DFT results

Task: estimate the r2SCAN meta-GGA result for Ti4VN5 [R-3m, #166].
Answer: volume 9.3 Å³/atom

Task: estimate the PET-MAD-S 1.6 (machine-learned potential) result for HfTaPtZn [P4mm, #99].
Answer: volume 17.1 Å³/atom

Q: What does DFT-LDA give for rutile TiO2 [P42/mnm] (+0.5% biaxial strain in the (001) plane)?
A: The volume is 10.1 Å³/atom.
As measured, unstrained TiO2 (P42/mnm) has a volume of 10.41 Å³/atom (diffraction).

Q: What does DFT (PBEsol) give for alpha-Cr2O3?
A: The volume is 9.6 Å³/atom.
As measured, Cr2O3 (R-3c) has a volume of 9.64 Å³/atom (diffraction).

Q: What does DFT (PBE) give for ordered In0.5Ga0.5Te [I222, #23]?
A: The volume is 31.2 Å³/atom.

Task: estimate the DFT (PBE) result for ordered Hf0.4Ti0.6N [C2/m, #12] (+0.75% uniaxial deformation along [001]).
Answer: volume 10.6 Å³/atom

Q: What does r2SCAN meta-GGA give for PbSnSTe [P4/mmm, #123] (pressure: 3 GPa)?
A: The volume is 28.5 Å³/atom.

Task: estimate the r2SCAN meta-GGA result for Hf2ZrMoN4 [P4mm, #99].
Answer: volume 11.4 Å³/atom

Task: estimate the DFT (PBEsol) result for Rb2O6IBr [R3m, #160] (biaxially strained by +0.5% in the (10-10) plane).
Answer: volume 18.1 Å³/atom

Task: estimate the PBE+D3(BJ) result for RbLaS2 [R-3m, #166] (-0.8% uniaxial deformation along [0001]).
Answer: volume 30.0 Å³/atom
Experimentally, unstrained RbLaS2 (R-3m) has a volume of 30.54 Å³/atom (293 K, diffraction).

Task: estimate the DFT (PBEsol) result for gray antimony (Sb).
Answer: volume 29.9 Å³/atom
When it is measured, the volume is 29.96 Å³/atom (4 K, diffraction).

Q: What does PET-OMat-S (machine-learned potential) give for HfZr2O6 [C2] (-1.2% uniaxial strain along [100])?
A: The volume is 25.3 Å³/atom.